Simulation summary

Ba3SrTa2Se9 in No. 164 was studied in HSE06 hybrid DFT (remark: doubtful: it includes the strain energy of another functional's geometry), where its ΔEf equals -1.50 eV/atom.
In experiments on CsO (Immm), the volume is 26.11 Å³/atom (diffraction). Within DFT-LDA, CsO in No. 71 is found to have a volume per atom of 23.9 Å³ per atom.
ZrTi2CuN in No. 123 was studied in HSEsol+SOC (remark: without LO-TO splitting), where its ω_max(Γ) equals 708 cm-1.
Within SevenNet-0 (machine-learned potential), PbRuF6 in No. 148 (at the lattice parameters of PbMnF6) is found to have a minimum optical phonon frequency ω_min at the Γ point (imaginary modes negative) of 74.68 cm-1.
Within rVV10, InAl3Te4 in No. 186 is found to have a minimum optical phonon frequency ω_min at the Γ point (imaginary modes negative) of 11.40 cm-1.
TlPSSe2 in No. 71 was studied in DFT (PBEsol), where its Voigt–Reuss–Hill shear modulus equals 9.31 GPa, its isotropic Young's modulus in the Voigt–Reuss–Hill (VRH) scheme equals 23.95 GPa, its Poisson's ratio from the Hill-averaged bulk and shear moduli equals 0.286, its longitudinal wave speed cL in a polycrystal equals 2.363 km/s and its transverse sound velocity vt of the polycrystalline aggregate equals 1.294 km/s.
Within DFT-LDA, TiNbPd4 in No. 65 is found to have a calculated electronic band gap of 0.00 eV.
As measured, unstrained BaFBr (P4/nmm) has an optical gap of 7.6 eV (excitation spectrum threshold). BaFBr in P4/nmm (on the lattice of SrFBr) was studied in HSE06 hybrid DFT, where its calculated electronic band gap equals 5.64 eV.
Within r2SCAN meta-GGA, Mn3MoRu2 in P4/mmm (remark: doubtful) is found to have a D(E) averaged from about 0.2 eV below to about 0.2 eV above EF of 0.723 states/eV per atom, an electron spin polarization in an energy window around EF of 58.08 % and a largest on-site spin moment of 3.422 μB.
Within DFT (PBEsol), HfAuZn2 in No. 216 is found to have a λep of 0.595 and an electron mean free path at 300 K of 4.862 nm.
Within DFT-LDA, KB3S5 in No. 1 is found to have a calculated electronic band gap of 2.45 eV.
Within HSE06 hybrid DFT, LaCu2Al3 in No. 191 is found to have a D(E) averaged from about 0.2 eV below to about 0.2 eV above EF of 0.258 states/eV per atom.
Within HSE06 hybrid DFT, InGaAl4N6 in No. 156 is found to have a calculated electronic band gap of 2.54 eV.
Measurements on unstrained AlP (F-43m) find an electronic permittivity of 7.54. Measurements on unstrained AlP (zincblende, F-43m) find a refractive index of 3 (298 K). Within r2SCAN meta-GGA, AlP in No. 136 (-1.5% biaxial strain parallel to (100)) is found to have a minimum optical phonon frequency ω_min at the Γ point (imaginary modes negative) of 51.75 cm-1, a one-third of the trace of the high-frequency dielectric tensor of 7.131 and a static refractive index n(0) averaged over directions of 2.670.
Within HSE06+BSE, RbAlO2 in I-42d is found to have a real part of the complex refractive index at 589 nm with excitonic effects of 1.744.
When CuCrO2 (R-3m) at ambient pressure is measured, the ordered moment is 2.8 μB (single crystal, for Cr, 5 K, neutron diffraction). Within DD-r2SCANH, CuCrO2 in No. 63 (under an applied pressure of 4.5 GPa) is found to have a largest on-site spin moment of 2.526 μB.
Pb3Sn3SeS5 in No. 8 (-1.5% biaxial strain parallel to (100)) was studied in r2SCANh, where its calculated electronic band gap equals 0.97 eV.
Zr2Nb2Zn in I4/mmm was studied in PET-OMAD-S (machine-learned potential), where its Voigt–Reuss–Hill shear modulus equals 28.76 GPa, its isotropic Young's modulus in the Voigt–Reuss–Hill (VRH) scheme equals 79.44 GPa, its C11 equals 152.7 GPa, its C12 equals 98.47 GPa, its C13 equals 94.69 GPa and its C33 equals 126.9 GPa.
In4N2PBi in No. 156 was studied in r2SCAN meta-GGA, where its D(E) averaged from about 0.2 eV below to about 0.2 eV above EF equals 0.233 states/eV per atom.
YRhPtZn in No. 216 was studied in r2SCAN+D3(BJ), where its D(E) averaged from about 0.2 eV below to about 0.2 eV above EF equals 0.488 states/eV per atom and its average vF equals 4.467 10⁵ m/s.
Within PET-OMat-S (machine-learned potential), Al5NPAs3 in No. 8 is found to have a ΔEf of -0.56 eV/atom.
Within DFT (PBEsol), Mg3CdZn4Se8 in No. 156 is found to have a ΔEf of -0.84 eV/atom.
Within TPSS, CuGaAl in No. 129 is found to have a D(E) averaged from about 0.2 eV below to about 0.2 eV above EF of 0.282 states/eV per atom and a relative energy E_rel (reference: F-43m structure) of 5.72 meV atom⁻¹.
SrPdAu4 in No. 216 was studied in HISS+SOC, where its calculated electronic band gap equals 0.00 eV.